KCsF₂ in P4/mmm / DFT (PBEsol) / cell volume per atom 23.2 A^3/atom
MgZnO2 in Cmmm, +0.8% biaxial strain in the (001) plane / r2SCAN meta-GGA / cell volume per atom 12.4 A^3/atom
GeSi7 in R3m, on the lattice of SnSi7 / DFT (PBEsol) / calculated minimum direct band gap 1.091 eV
cubic perovskite strontium stannate / r2SCAN meta-GGA / cell volume per atom 13.4 A^3/atom [experimental value: SrSnO3 (Pnma): volume = 13.07 Å³/atom (diffraction)]
Ag2PbO2 in C2/c / SCAN / calculated minimum direct band gap 1.703 eV
hexagonal GaInO₃ in P6₃/mmc, 1.5 GPa / r2SCAN meta-GGA / calculated minimum direct band gap 2.478 eV [experimental value: GaInO3 (β-Ga2O3 type, C2/m) at ambient pressure: band gap = 3.3 eV (approximate)]
VTaS₅ in I4mm, 0.5 GPa / optB88-vdW / mean density of states in a window of roughly ±0.2 eV centred on EF 0.607 states/eV per atom
Hf₂SrBaO₆ in P4/mmm, shear strain of +1.2% between the [110] and [001] directions / rev-vdW-DF2 (remark: doubtful) / hole effective mass (harmonic mean over directions) 1.159 m_e
Bi₂Cu₂AsNCl₂ in R3m, 1.5 GPa / rev-vdW-DF2 / mean density of states in a window of roughly ±0.2 eV centred on EF 0.539 states/eV per atom
Ge₂SeTe in Cm, ε_biax = -1% in the (010) plane / GLLB-SC / calculated minimum direct band gap 0.970 eV
full-Heusler GaCo₂Mn / DFT (PBEsol) / Debye temperature from elastic wave velocities 486.0 K [experimental value: Debye temperature = 360 K (L21 full Heusler, single crystal, calorimetric, specific heat)]
OsNBr in P-6m2 / rVV10 / mean density of states in a window of roughly ±0.2 eV centred on EF 0.858 states/eV per atom
LaLuAl2O6 in Pmma, Pmma order with 33% unlike pairs / SevenNet-0+D3(BJ) (machine-learned potential) / formation energy per atom -3.44 eV/atom
PtSiCSn in P3m1 / DFT-LDA / mean density of states in a window of roughly ±0.2 eV centred on EF 0.291 states/eV per atom
Nb₃TaC₂N₂ in R3̄m, ε_biax = +0.8% in the (0001) plane / DFT (PBE) / out-of-plane strain ε⊥ for the (0001) orientation -0.701 %
PbGeCSi in P3m1 / rev-vdW-DF2 / mean density of states in a window of roughly ±0.4 eV centred on EF 0.206 states/eV per atom
Al₂FeBi₃O₉ in P4/mmm / PET-OMat-S (machine-learned potential) / frequency of the lowest Γ-point optical mode (negative values denote imaginary frequencies) -180.4 cm⁻¹
Y₂MgGe₂ in P4/mbm / BLYP / cell volume per atom 23.5 A^3/atom
CrMo₂N₃ in R3̄c / MACE-MPA-0 (machine-learned potential) / frequency of the lowest Γ-point optical mode (negative values denote imaginary frequencies) 106.6 cm⁻¹
GaNi₃ in Pm3̄m / DFT (PBE) / magnetization M 0.18 μB per atom [experimental value: GaNi3 (Pm-3m): saturation moment per atom = 0.029 μB (doped with 0.1 at.% Fe; printed per Fe atom, magnetization)]
Cd₆S₅Se in P3m1 / MACE-MPA-0 (machine-learned potential) / isotropic shear modulus μ (Hill approximation) 14.01 GPa / Hill-averaged Young's modulus 38.36 GPa / single-crystal elastic constant C11 68.28 GPa / single-crystal elastic constant C12 43.35 GPa / single-crystal elastic constant C13 33.57 GPa / single-crystal elastic constant C33 81.77 GPa
tetragonal diplatinum silicide / DFT (PBE) / a-axis lattice constant 3.965 angstrom / lattice parameter c 6.010 angstrom / mass density 14.70 g/cc / mean nearest-neighbour distance 2.488 angstrom / shortest Pt–neighbor distance in the first coordination shell 2.488 angstrom / longest Pt–X distance (X = first-shell neighbor) 3.005 angstrom [experimental value: a = 3.933, c = 5.91 Å (α, ZrH2 type, at 34 at.% Si), density = 15.196 g/cm³ (α, ZrH2 type, at 34 at.% Si, X-ray density)]
LuCsSeTe in Pmm2 / PBE0 / calculated band-gap energy 3.00 eV
AgAsO₂ in C2, uniaxial [001] strain of +1.5%, laterally clamped / PW91 / strain energy 0.752 meV per atom / uniaxial stress (+ tensile, − compressive) 0.893 GPa